Calculations on HgZnSSe in No. 160 ((0001)-plane biaxial strain: +2%) with DFT (PBEsol) yield a V/N of 24.3 Å^3/atom. With DFT (PBEsol), we obtain for ZrGe2SiO8 in No. 143 a mass density of 2.802 g/cm^3, a nearest-neighbor distance averaged over all atoms of 1.707 Å, a lattice parameter a of 5.319 Å, a lattice parameter c of 9.495 Å and an average distance from the Zr site to its 4 nearest neighbors of 1.949 Å. With WC, we obtain for PtSi in Pm-3m (on the lattice of CoSi) a N(E) within ~0.2 eV of EF of 0.221 states/eV per atom and an average vF of 11.69 10⁵ m/s. With DFT (LDA), we obtain for CoNiGeSi in No. 4 a V/N of 11.3 Å^3/atom. With DFT (PBE), we obtain for YIn2GaO6 in No. 146 an E_f of -2.08 eV/atom. Calculations on Pb3HfTi2S9 in No. 65 with DFT (r2SCAN) yield a V/N of 23.1 Å^3/atom. With PET-OMAD-S (machine-learned potential), we obtain for HgZnS2 in P4/mmm a V/N of 18.2 Å^3/atom. With HSE06@PBE, we obtain for Ga3AlSb4 in No. 156 a computed electronic band gap of 0.67 eV. With DFT (r2SCAN), we obtain for calcium hexaboride (CaB6) in No. 221 an incompressibility of 154 GPa. In experiments on it, the bulk modulus is 170 GPa (powder, synchrotron XRD in a diamond anvil cell at room temperature). Calculations on orthorhombic La-123 ((001)-plane biaxial strain: -1.5%) with DFT (PBE) yield a lattice parameter a of 3.854 Å, a b of 3.925 Å, a lattice parameter c of 12.08 Å, a mass density of 6.508 g/cm^3, a nearest-neighbor distance averaged over all atoms of 2.109 Å and a minimum distance from Cu to its nearest neighbors of 1.881 Å. Experiment gives Ba2LaCu3O7 (La-123 structure, Pmmm) a = 3.923, c = 11.782 Å (X-ray diffraction, on the paper's own axes). With DFT (PBEsol), we obtain for BiInH6 in No. 225 a V/N of 16.0 Å^3/atom. Calculations on Cs2RbSn3I9 in No. 164 with DFT (r2SCAN) yield an E_f of -1.18 eV/atom.